Formula  Space group  System  Theory  Remark  Result  experimental value
Ta3FeRh2  No. 123  -  HSE06  -  density of states within about 0.2 eV of the Fermi energy 0.663 states/eV per atom  -
NiCu3Mg2  No. 164  -  r²SCAN  -  density of states within about 0.2 eV of the Fermi energy 0.506 states/eV per atom  -
InGa2BSb4  No. 6  (001) biaxial strain, ε = +1%  AM05  doubtful: the average over energy may be far from the value at the Fermi level itself, and can even change the other way  density of states within about 0.2 eV of the Fermi energy 0.061 states/eV per atom  -
Mo  Im-3m  +1.6% biaxial strain in the (111) plane  revTPSS  -  density of states within about 0.2 eV of the Fermi energy 0.608 states/eV per atom; average electron speed at the Fermi level 7.882 10⁵ m/s; ħω_p (directional average) 8.422 eV; unscreened plasma energy in the basal plane 8.426 eV; Drude plasma frequency for light polarized along c 8.415 eV; ⟨ρλ⟩ (orientational average) 6.233 10⁻¹⁶ Ω m²  Mo (Im-3m): product of resistivity and mean free path = 6.2 10⁻¹⁶ Ω m² (film, 295 K, by Fuchs' model, Fuchs-Sondheimer fit of resistivity against thickness); unstrained Mo (Im-3m): plasma energy = 7.46 eV (Drude fit by eye to infrared optical constants), plasma energy = 7.5 eV, plasma energy = 5.78 eV (from infrared Drude fit, optical)
W2SiGe  No. 47  -  vdW-DF-cx  -  density of states within about 0.2 eV of the Fermi energy 0.666 states/eV per atom; average electron speed at the Fermi level 6.416 10⁵ m/s  -
Cd2Ag3  No. 71  -3% axial strain in the [001] direction  AM05  -  density of states within about 0.2 eV of the Fermi energy 0.276 states/eV per atom; ΔE vs. the undeformed cell 4.533 meV/atom; uniaxial stress (tension positive) -2.767 GPa  -
Zr2RuIn  No. 123  under 8 GPa  TPSS  -  density of states within about 0.2 eV of the Fermi energy 0.777 states/eV per atom; average electron speed at the Fermi level 2.823 10⁵ m/s  -
TiAuZnSn  No. 47  -  optB86b-vdW  -  density of states within about 0.2 eV of the Fermi energy 0.472 states/eV per atom; average electron speed at the Fermi level 4.523 10⁵ m/s  -
AgAu5In2  No. 139  -  LDA  -  density of states within about 0.2 eV of the Fermi energy 0.311 states/eV per atom  -
PtSe  No. 131  -  LDA  -  density of states within about 0.2 eV of the Fermi energy 0.118 states/eV per atom; average electron speed at the Fermi level 2.195 10⁵ m/s  -
In4GaN2Sb3  No. 160  -  HSE06  -  density of states within about 0.2 eV of the Fermi energy 0.122 states/eV per atom  -
LaZnGa3  No. 119  -  BEEF-vdW  -  density of states within about 0.2 eV of the Fermi energy 0.293 states/eV per atom  -
AlGa2Ge  No. 123  -  rVV10  -  density of states within about 0.2 eV of the Fermi energy 0.385 states/eV per atom  -
Hf2RuCu  No. 225  +0.8% axial strain in the [110] direction  MS-PBEl  -  density of states within about 0.2 eV of the Fermi energy 0.686 states/eV per atom; average electron speed at the Fermi level 3.772 10⁵ m/s  -
SrRhNi  No. 74  -  vdW-DF3-opt1  -  density of states within about 0.2 eV of the Fermi energy 0.822 states/eV per atom  -
NbW3CN3  P3m1  -  HSE06  -  density of states within about 0.2 eV of the Fermi energy 0.311 states/eV per atom  -